Simulation summary

crystal & symmetry & experiment & theory & result \\
\hline
SbAsF8 & P21/m & volume = 15.48 Å³/atom (diffraction) & r2SCAN+D4 & cell volume per atom 14.4 Å3/atom \\
CuMnF6 & P-1 & - & r2SCAN+U & mass per unit volume 4.21 g/cm3; decomposition energy (negative if stable) -58 meV atom⁻¹ \\
Ca2CrNbO6 & P21/c & - & r2SCAN meta-GGA & cell volume per atom 11.4 Å3/atom \\
Bi3InSe6 & R3m & - & r2SCAN+rVV10 & net spin moment 0.00 μ_B/atom \\
In2AlI7 & P1 & - & r2SCAN+rVV10 & cell volume per atom 43.4 Å3/atom \\
TlCl2 & I41/a & - & rev-vdW-DF2 & cell volume per atom 31.5 Å3/atom \\
ThZrN2Se & P3m1 & - & r2SCAN meta-GGA & net spin moment 0.00 μ_B/atom \\
Y4Rh4Si7 & Cm & - & r2SCAN meta-GGA & E_form -1.02 eV atom⁻¹ \\